Computed values

* K2Pd3As [P63/mmc]: r2SCAN meta-GGA formation enthalpy -0.20 eV atom⁻¹
* La3CuSiS7 [P63]: r2SCAN meta-GGA density ρ 4.48 g/cc, E_compound − E_competing phases -57 meV atom⁻¹, cohesion energy 5.32 eV atom⁻¹
* ZnBeSe2 [Pna21], interstitial Li: r2SCAN+rVV10, against HSE06's band edges donor level below the CBM 0.58 eV, acceptor level above the VBM 3.12 eV, deepest defect level measured from the nearest band edge 0.58 eV
* RhPdAs [Pnma], non-spin-polarized: r2SCAN+rVV10 formation enthalpy -0.38 eV atom⁻¹
* La2TeI2 [R-3m]: vdW-DF3-opt2 ionisation energy of a free-standing layer 3.99 eV, vacuum level difference across the freestanding monolayer 0.00 eV, calculated bandgap difference ΔE_g (isolated layer minus bulk crystal) 0.00 eV, isolated-layer net areal moment density m/A 0 μB per nm²
* HfNAt [Pmmn]: r2SCAN+D4 volume per atom 25.2 Å³/atom
* YOAt [R-3m]: HSE06+D3 formation enthalpy -2.76 eV atom⁻¹
* EuNbF6 [P-1]: r2SCAN meta-GGA volume per atom 13.1 Å³/atom
* zabuyelite (Li2CO3) [C2/c]: r2SCAN meta-GGA volume per atom 9.6 Å³/atom [expt.: volume = 9.73 Å³/atom (diffraction)]
* Li2RhPb [F-43m], (111) surface: r2SCAN+rVV10 surface energy 0.93 J/m^2
* NaY2GaSe4 [C2/m]: r2SCAN+rVV10 magnetic moment per atom 0.00 μB per atom
* Ag2CdIn2S5 [P21]: r2SCAN meta-GGA volume per atom 24.8 Å³/atom